First-principles data

Q: What does PBE give for Ag2CuNiIn8 (P422)?
A: The formation enthalpy is 0.0 eV atom⁻¹.

Q: What does PBEsol give for Sc2O3 (P-3m1)?
A: The formation enthalpy is -3.6 eV atom⁻¹.
In experiments on Sc2O3 (Ia-3), the formation enthalpy is -1908 kJ/mol (298 K, Kubaschewski thermochemical tables).

Q: What does PBE+D3 give for In6Te3Se2S (P3m1) (remark: doubtful: it includes the strain energy of another functional's geometry)?
A: The formation enthalpy is -0.4 eV atom⁻¹.

Task: estimate the PBE result for AlIn2GaP3As (Cm).
Answer: formation enthalpy -0.4 eV atom⁻¹

Task: estimate the PBE result for In3GaN4 (P-43m) (remark: doubtful: it includes the strain energy of another functional's geometry).
Answer: formation enthalpy 0.0 eV atom⁻¹

Task: estimate the PBE result for GeO2 (P43212) (remark: doubtful: it includes the strain energy of another functional's geometry).
Answer: formation enthalpy -1.6 eV atom⁻¹
Experiment gives GeO2 (amorphous) a formation enthalpy of -1.856 eV/atom (298 K).

Q: What does LDA give for TiTa2N3 (I4/mmm) (remark: doubtful: it includes the strain energy of another functional's geometry)?
A: The formation enthalpy is -1.6 eV atom⁻¹.

Q: What does r2SCAN+D3(BJ) give for As2O3 (Fdd2)?
A: The formation enthalpy is -1.3 eV atom⁻¹.
When As2O3 (phase not stated) is measured, the formation enthalpy is -157 kcal/mol (298 K).

Task: estimate the LDA result for Nb3Au2 (I4/mmm) (remark: doubtful: it includes the strain energy of another functional's geometry).
Answer: formation enthalpy -0.2 eV atom⁻¹

Task: estimate the PBEsol result for HfZrO4 (P21).
Answer: formation enthalpy -3.6 eV atom⁻¹

Task: estimate the r2SCAN+D3(BJ) result for HfSeTe (P3m1).
Answer: formation enthalpy -1.3 eV atom⁻¹

Task: estimate the PET-OMat-S (machine-learned potential) result for Ti2GaAl (P4/mmm).
Answer: formation enthalpy -0.4 eV atom⁻¹

Q: What does LDA give for TaNb3N4 (Pmm2)?
A: The formation enthalpy is -1.6 eV atom⁻¹.

Task: estimate the PBE result for TiWC (P3m1).
Answer: formation enthalpy -0.5 eV atom⁻¹

Q: What does PBE+D3 give for cuprite (Cu2O) (remark: doubtful: it includes the strain energy of another functional's geometry)?
A: The formation enthalpy is -0.3 eV atom⁻¹.
Experiment gives it a formation enthalpy of -40.3 kcal/mol (cuprite, 298 K).

Task: estimate the PBEsol result for Pb5S2Se2Te (R-3m).
Answer: formation enthalpy -0.5 eV atom⁻¹

Task: estimate the PET-MAD-S 1.6 (machine-learned potential) result for an atomically thin sheet of GeSb2Se4 (R3m) (layer count 1) (remark: doubtful: it includes the strain energy of another functional's geometry).
Answer: formation enthalpy -0.2 eV atom⁻¹

Q: What does PBE give for RhCo2 (P-3m1)?
A: The formation enthalpy is 0.1 eV atom⁻¹.

Task: estimate the LDA result for HfTiSn2S8 (C2/m) (remark: doubtful: it includes the strain energy of another functional's geometry).
Answer: formation enthalpy -0.9 eV atom⁻¹

Task: estimate the revPBE result for PbS (P63mc).
Answer: formation enthalpy -0.5 eV atom⁻¹
In experiments on PbS (Fm-3m), the formation enthalpy is -100 kJ/mol (298 K).

Task: estimate the PBEsol result for YLaSi2O7 (C2).
Answer: formation enthalpy -3.3 eV atom⁻¹

Q: What does LDA+SOC give for an atomically thin sheet of WMoSe4 (Pmma) (layer count 1) (remark: doubtful: it includes the strain energy of another functional's geometry)?
A: The formation enthalpy is -0.6 eV atom⁻¹.

Q: What does PBEsol give for zinc blende BP (F-43m) (remark: doubtful: it includes the strain energy of another functional's geometry)?
A: The formation enthalpy is -0.4 eV atom⁻¹.
When BP (F-43m) is measured, the formation enthalpy is -115 kJ/mol (give or take 0.024, from β-rhombohedral boron and white phosphorus, at 298 K, by fluorine combustion calorimetry).

Task: estimate the r2SCAN+D3(BJ) result for 2H-SnS2 (P-3m1).
Answer: formation enthalpy -0.6 eV atom⁻¹
Experiment gives it a formation enthalpy of -153.6 kJ/mol (298 K).

Task: estimate the MACE-MPA-0+D3(BJ) (machine-learned potential) result for an atomically thin sheet of In6Te2Se3S (Cm) (layer count 1).
Answer: formation enthalpy -0.4 eV atom⁻¹

Task: estimate the PET-OMat-S+D3(BJ) (machine-learned potential) result for CdZn3S2Se2 (P3m1).
Answer: formation enthalpy -0.7 eV atom⁻¹

Q: What does PBE+D3 give for an atomically thin sheet of rhombohedral Bi2Se3 (layer count 1) (remark: doubtful: it includes the strain energy of another functional's geometry)?
A: The formation enthalpy is -0.3 eV atom⁻¹.

Task: estimate the PBE result for VNbO4 (Imm2).
Answer: formation enthalpy -2.5 eV atom⁻¹

Task: estimate the MACE-MPA-0 (machine-learned potential) result for Ga2ScAlO6 (P1).
Answer: formation enthalpy -2.7 eV atom⁻¹

Q: What does PBE give for TiTaCN (R3m) (remark: doubtful: it includes the strain energy of another functional's geometry)?
A: The formation enthalpy is -1.2 eV atom⁻¹.

Q: What does LDA give for Cd2Al4S7O (R3m) (remark: doubtful: it includes the strain energy of another functional's geometry)?
A: The formation enthalpy is -1.2 eV atom⁻¹.

Q: What does PBEsol give for Ni2HgPb (P-6m2) (remark: doubtful: it includes the strain energy of another functional's geometry)?
A: The formation enthalpy is 0.0 eV atom⁻¹.